First-principles data

Compound & Symmetry & Case & lab value & Functional & Remark & Result \\
\hline
ordered MgSe$_{0.5}$Te$_{0.5}$ & R3m & - & - & r²SCAN & - & average volume per atom 29.8 Å³ per atom \\
SrRu$_2$O$_6$ & P$\bar{3}$1m & (0001) in-plane biaxial strain of -3% & unstrained SrRu2O6 (layered hexagonal, Ru honeycomb, P-31m): highest zone-centre phonon = 632.5 cm⁻¹ (powder, 300 K, polarized Raman) & r²SCAN & without LO-TO splitting & top zone-centre optical mode 652 cm⁻¹ \\
Ta$_6$Nb & R$\bar{3}$ & - & - & HSE06 & - & E$_{form}$ -0.01 eV per atom \\
CoNiTe$_2$O$_2$ & P4mm & - & - & r²SCAN & - & net spin moment 0.17 μ_B/atom \\
PdAlO$_2$ & P6$_3$/mmc & - & - & HSE06 & - & DOS near E$_F$ (about ±0.2 eV) 0.076 states/eV per atom \\
cubic Ni$_4$N & - & under biaxial strain of -2.4% in the (001) plane, other dimensions fixed & - & LDA & - & DOS near E$_F$ (about ±0.2 eV) 1.538 states/eV per atom; spin polarization around the Fermi energy -24.37 %; maximum spin magnetic moment on a single atom 0.503 μ_B; E$_{strain}$ 23.33 meV/atom; mean biaxial stress (tension positive) -17.02 GPa \\
MgSc$_2$Se$_4$ & I$\bar{4}$2m & - & - & MACE-MPA-0+D3(BJ) (machine-learned potential) & without LO-TO splitting & top zone-centre optical mode 271 cm⁻¹ \\
Ta$_2$CrFe & Fm$\bar{3}$m & (001) in-plane biaxial strain of +1% & - & TM & - & average volume per atom 14.4 Å³ per atom \\
ordered Cs$_2$SiAs$_{0.5}$P$_{1.5}$ & Cm & - & - & HSE06 & - & bulk modulus K 17 GPa \\
Ge5SSe3Te & R3m & - & - & PBEsol & without LO-TO splitting & top zone-centre optical mode 234 cm⁻¹ \\
zinc-blende GaN & F$\bar{4}$3m & (110) in-plane biaxial strain of +2.4% & unstrained GaN (zincblende, F-43m): band gap = 3.3 eV (0 K, direct) & HSE06 & - & theoretical energy gap 2.61 eV \\
ZrSnPtS$_6$ & P3m1 & - & - & r2SCAN+D3(BJ) & - & lattice parameter a 3.620 angstrom; c lattice constant 16.95 angstrom; mass density 5.158 g cm⁻³; nearest-neighbor distance averaged over all atoms 2.505 angstrom; shortest Pt–neighbor distance in the first coordination shell 2.403 angstrom; distance from Pt to its farthest first-shell neighbor 2.404 angstrom \\
Sr$_2$CaSnTe$_2$Se$_2$ & P2/m & [001]–[010] shear strain: +3.6% & - & HSE12 & - & theoretical direct band gap 2.504 eV \\
ordered AgInS$_{1.5}$Se$_{0.5}$ & C2 & - & - & r²SCAN & - & softest optical mode frequency at q = 0 (negative if unstable) 26.16 cm⁻¹ \\
Y$_2$ZrP$_3$ & I4/mmm & (001) in-plane biaxial strain of +1% & - & r²SCAN & without LO-TO splitting & top zone-centre optical mode 338 cm⁻¹ \\
LaOs$_2$Si$_2$ & I4/mmm & - & - & MACE-MPA-0 (machine-learned potential) & - & Γ-point frequency of the computational cell's topmost phonon branch 343.7 cm⁻¹ \\
SrPd4Ag & F-43m & - & - & HSE06 & - & average volume per atom 18.6 Å³ per atom \\
CdAlSbSe & R3m & -3.6% biaxial strain in the (0001) plane & - & PBEsol on HSE06 bands + SOC & - & electron mobility averaged over all directions at 300 K 1219 cm²/(V s); electron mobility (strain-plane average, 300 K) 1077 cm²/(V s); μ$_e$ at 300 K (⊥ strained plane) 1502 cm²/(V s); μ$_h$ (300 K, directional average) 306.7 cm²/(V s); μ$_h$ (strain-plane average, 300 K) 430.4 cm²/(V s); μ$_p$ normal to the strained plane at 300 K 59.41 cm²/(V s) \\
Zn$_6$Se$_5$O & Pm & - & - & PBEsol & without LO-TO splitting & top zone-centre optical mode 440 cm⁻¹ \\
VPd$_2$Pt & P4/mmm & (100) in-plane biaxial strain of -1.6% & - & SevenNet-l3i5 (machine-learned potential) & - & softest optical mode frequency at q = 0 (negative if unstable) 60.25 cm⁻¹ \\
CaMg$_2$N$_2$ & P$\bar{3}$m1 & uniaxial strain ∥ [0001]: -1.5% & unstrained CaMg2N2 (P-3m1): band gap = 3.25 eV (powder, optical reflectance) & GLLB-SC & - & theoretical energy gap 4.30 eV \\
InGaS$_3$ & Cmc2$_1$ & (010) in-plane biaxial strain of +0.75% & - & rVV10 & - & E$_{strain}$ 0.944 meV/atom; mean biaxial stress (tension positive) 0.866 GPa \\
Ag$_2$ZnCl$_4$ & I$\bar{4}$2m & - & - & EV93 & - & hole conductivity effective mass (directional harmonic mean) 1.435 m_0 \\
LuTe & P4/nmm & - & - & PBEsol & - & DOS near E$_F$ (about ±0.2 eV) 0.508 states/eV per atom; average Fermi velocity 5.317 10⁵ m/s; ħω_p (directional average) 4.049 eV; Drude plasma frequency for light polarized in the basal plane 4.544 eV; Drude plasma energy ħω_p along the c axis 2.807 eV; product of resistivity and electron mean free path, averaged over directions 17.77 10⁻¹⁶ Ω m² \\
ringwoodite (Mg$_2$SiO$_4$) & - & (001) in-plane biaxial strain of -1.2% & unstrained Mg2SiO4 (Fd-3m): volume = 9.36 Å³/atom (diffraction) & PBEsol & - & average volume per atom 9.3 Å³ per atom \\
Al$_2$BAs$_3$ & P3m1 & at p = 4.5 GPa & - & PBEsol & without LO-TO splitting & top zone-centre optical mode 651 cm⁻¹ \\
AlIn$_3$NP$_2$As & Pm & - & - & LDA & - & E$_{form}$ -0.21 eV per atom \\
LaScZn$_4$ & P6/mmm & - & - & PBEsol & - & bulk modulus K 75 GPa \\
anti-CdCl2-type Y$_2$C & - & - & - & HSE12s & - & DOS near E$_F$ (about ±0.4 eV) 0.569 states/eV per atom \\
MgCN$_2$ & R$\bar{3}$m & - & - & r2SCAN+rVV10 & - & theoretical direct band gap 1.231 eV \\
B2 NiAl & Pm$\bar{3}$m & uniaxial strain ∥ [110]: -2% & - & EAM (force field) & - & softest optical mode frequency at q = 0 (negative if unstable) 317.0 cm⁻¹ \\
B2 NiMn & Pm$\bar{3}$m & uniaxial strain ∥ [111]: +4.5% & - & HISS & - & DOS near E$_F$ (about ±0.2 eV) 0.124 states/eV per atom; spin polarization around the Fermi energy 99.99 %; maximum spin magnetic moment on a single atom 4.167 μ_B; E$_{strain}$ 19.00 meV/atom; uniaxial stress σ (positive in tension) 10.95 GPa \\